With PBEsol, we obtain for Cu a cell volume per atom of 11 Å^3/atom. Experiment gives it a volume of 11.81 Å³/atom (diffraction).

Calculations on rock-salt SnAs with PBEsol yield a cell volume per atom of 23 Å^3/atom.

Calculations on Zn₃SeTe₂ (P3m1, #156) with PET-OMat-S+D3(BJ) (machine-learned potential) yield a cell volume per atom of 26 Å^3/atom.

With PBE, we obtain for CoWP (Pnma) (+2.4% biaxial strain in the (001) plane) a cell volume per atom of 13 Å^3/atom.